cubic InAs (Pa-3, cubic) / GFN1-xTB (tight binding) / volume per atom 24 Å^3/atom; vs lab value: InAs (F-43m): volume = 27.79 Å³/atom (diffraction)
triclinic Ge2BiSbTe5 (P1, triclinic) / GGA-PBEsol / volume per atom 31 Å^3/atom
Fe3Co2Ni (Cmmm) / EAM (force field) (remark: doubtful: it relaxed to a cell whose proportions differ from the given one's by over 8%) / volume per atom 11 Å^3/atom
A15 Mo3Ga, uniaxial [001] strain of -0.75% / r²SCAN / volume per atom 15 Å^3/atom; vs lab value: unstrained Mo3Ga (Pm-3n): volume = 15.06 Å³/atom (65 K, diffraction)
VAsF (Cmmm) / MACE-MPA-0 (machine-learned potential) (remark: not the ground state) / volume per atom 18 Å^3/atom
cubic perovskite PbTiO3, Pmmm initial structure / GGA-PBE / volume per atom 13 Å^3/atom; vs lab value: PbTiO3 (P4mm): volume = 12.66 Å³/atom (90 K, diffraction)
TaAs (I41md) / GGA-PBE / volume per atom 18 Å^3/atom
trigonal Cd5HgS3Te3 (P3m1, trigonal), biaxially strained by +1% in the (11-20) plane / MACE-MPA-0 (machine-learned potential) / volume per atom 32 Å^3/atom
wurtzite GaN, biaxially strained by +3.6% in the (0001) plane / GFN1-xTB (tight binding) / volume per atom 14 Å^3/atom; vs lab value: unstrained GaN (P63mc): volume = 11.52 Å³/atom (diffraction)
rhombohedral In5AsSb4 (R3m, rhombohedral) / PET-OMAD-S (machine-learned potential) / volume per atom 33 Å^3/atom
monoclinic InGa2Al2As5 (Cm, monoclinic), biaxially strained by +1% in the (001) plane / PET-OMAD-S (machine-learned potential) / volume per atom 24 Å^3/atom
triclinic Na4TeO5 (P-1, triclinic), external pressure of 4 GPa / GGA-PBE / volume per atom 12 Å^3/atom; vs lab value: Na4TeO5 (P-1) at ambient pressure: volume = 11.88 Å³/atom (diffraction)
hexagonal HfZr5N6 (P-6m2, hexagonal), biaxially strained by -1% in the (10-10) plane / PET-OMat-S (machine-learned potential) / volume per atom 12 Å^3/atom
rhombohedral Sc2Y2AlN5 (R3m, rhombohedral), external pressure of 5 GPa / GGA-PBEsol / volume per atom 12 Å^3/atom
FeB-type TiSi (Pnma, orthorhombic), biaxially strained by +1.2% in the (100) plane / PET-OMAD-S (machine-learned potential) / volume per atom 15 Å^3/atom
gamma-Fe / PET-OMat-S (machine-learned potential) (remark: not the ground state) / volume per atom 10 Å^3/atom; vs lab value: volume = 11.89 Å³/atom (diffraction)
CsCl-type LiHg (Pm-3m) / PBE+D3(BJ) / volume per atom 17 Å^3/atom; vs lab value: volume = 17.76 Å³/atom (diffraction)
orthorhombic Ba3ZrSn2O9 (Cmmm, orthorhombic), biaxially strained by -1.5% in the (001) plane / SevenNet-0 (machine-learned potential) / volume per atom 15 Å^3/atom
alpha-quartz SiO2 (P3_221, trigonal), biaxially strained by +0.75% in the (11-20) plane / Tersoff (force field) / volume per atom 14 Å^3/atom; vs lab value: unstrained SiO2 (P3221): volume = 12.55 Å³/atom (diffraction)
trigonal Zr2NbN3 (P-3m1, trigonal), biaxially strained by +1% in the (0001) plane / GGA-PBEsol / volume per atom 11 Å^3/atom
hexagonal MoP (P-6m2, hexagonal) / SevenNet-l3i5 (machine-learned potential) / volume per atom 15 Å^3/atom; vs lab value: volume = 14.35 Å³/atom (diffraction)
monoclinic TaPO5 (C2/c, monoclinic) / PET-OMat-S (machine-learned potential) / volume per atom 13 Å^3/atom; vs lab value: TaPO5 (P21/c): volume = 14.08 Å³/atom (diffraction)
rhombohedral CaB2PtO6 (R-3, rhombohedral), biaxially strained by +0.5% in the (10-10) plane / SCAN / volume per atom 11 Å^3/atom
rhombohedral LaFeO3 / CHGNet 0.3.0 (machine-learned potential) / volume per atom 13 Å^3/atom; vs lab value: LaFeO3 (Pnma): volume = 12.11 Å³/atom (diffraction)
cubic SrTiO3, uniaxial [111] strain of +1.5% / GGA-PBEsol / volume per atom 12 Å^3/atom; vs lab value: unstrained SrTiO3 (Pm-3m): volume = 11.85 Å³/atom (diffraction)
cubic Na3YF6 (Fm-3m, cubic) / SCAN / volume per atom 16 Å^3/atom
monoclinic AgSbS2 (C2/c, monoclinic) / r²SCAN / volume per atom 24 Å^3/atom; vs lab value: volume = 23.17 Å³/atom (diffraction)
trigonal MgZn2S3 (P3m1, trigonal) / MACE-MPA-0 (machine-learned potential) / volume per atom 21 Å^3/atom
B2 TiAu / r²SCAN / volume per atom 17 Å^3/atom; vs lab value: volume = 17.23 Å³/atom (diffraction)
tetragonal RuMg (P4/mmm, tetragonal) / r²SCAN / volume per atom 15 Å^3/atom
tetragonal CrN (I4/mmm, tetragonal), external pressure of 10 GPa / GGA-PBEsol / volume per atom 8 Å^3/atom; vs lab value: CrN (Fm-3m) at ambient pressure: volume = 8.92 Å³/atom (diffraction)
cubic Ag6SbAsO8 (P23, cubic) / GGA-PBEsol / volume per atom 15 Å^3/atom